Calculations on a two-dimensional (2D) nanosheet of BiTeI (in-plane εxx = εyy = -0.75%) with HSE06@PBE yield a calculated band gap Eg of 2.11 eV.
With DFT (PBEsol), we obtain for t-ZrO2 (-1.5% (001) biaxial strain) an ε(0) of 37.9. Experimentally, unstrained ZrO2 (tetragonal, P42/nmc) has a static permittivity of 26 (ceramic, 298 K, at 100 kHz).
With PW91, we obtain for a two-dimensional (2D) nanosheet of HfBiCl a WF of 3.98 eV.
With DFT (LDA), we obtain for a two-dimensional (2D) nanosheet of ZnO a conduction band minimum below the vacuum level of 4.06 eV.
Calculations on AuO2F6 in P-1, No. 2 (external pressure of 1.5 GPa) with rev-vdW-DF2 (remark: doubtful: the average over energy may be far from the value at the Fermi level itself, and can even change the other way) yield a N(E) within ~0.2 eV of EF of 0.947 states/eV per atom.
Calculations on CdZnCl4 in C2/m, No. 12 with PBE+D3(BJ) yield an ε(0) of 8.7.
With hybrid DFT (HSE06), we obtain for TaVO5 in C2/m, No. 12 a calculated band gap Eg of 2.38 eV.
Calculations on cubic Laves phase LuAl2 in Fd-3m, No. 227 with DFT (PBEsol) yield a lowest zone-center optical phonon frequency (negative if imaginary) of 111.4 cm⁻¹.
With DFT (r2SCAN), we obtain for C15 CaPd2 in Fd-3m (at 1.5 GPa) (remark: without LO-TO splitting) a highest optical phonon frequency at Γ of 258 cm⁻¹.
Calculations on 2H-SiGe with GW (G0W0@PBE) yield a calculated band gap Eg of 0.77 eV. In the lab, Si0.5Ge0.5 (alloy, amorphous) shows an optical gap of 1.45 eV (film, hydrogenated a-Si,Ge:H, about 50 at.% Ge, glow discharge, Tauc plot).
Calculations on Mo4S3Se3Te2 in P3m1, No. 156 with DFT (LDA) (remark: doubtful: the gap is so narrow that the bands may be inverted) yield a reciprocal of the direction-averaged inverse hole effective mass of 0.819 m0.
Calculations on HgZnTe2 in R3m, No. 160 (+3.6% (11-20) biaxial strain) with Stillinger-Weber (force field) (remark: without LO-TO splitting) yield a highest optical phonon frequency at Γ of 256 cm⁻¹.
With DFT (PBEsol), we obtain for ZnTa2O6 in C2/m, No. 12 (external pressure of 10 GPa) an atomic volume of 11.3 A^3/atom. In experiments on ZnTa2O6 (Pbcn) at ambient pressure, the volume is 11.32 Å³/atom (diffraction).
With rigid-ion Morse (force field), we obtain for Zn4GeSiO8 in P3m1, No. 156 an atomic volume of 10.7 A^3/atom.
With WC, we obtain for a two-dimensional (2D) nanosheet of SnBiSbTe4 (in-plane εxx = εyy = -3%) a calculated minimum direct band gap of 0.815 eV.
Calculations on In2Sc3N5 in Immm, No. 71 (same cell size and shape as Y2Sc3N5) with DFT (PBEsol) yield a calculated band gap Eg of 0.97 eV.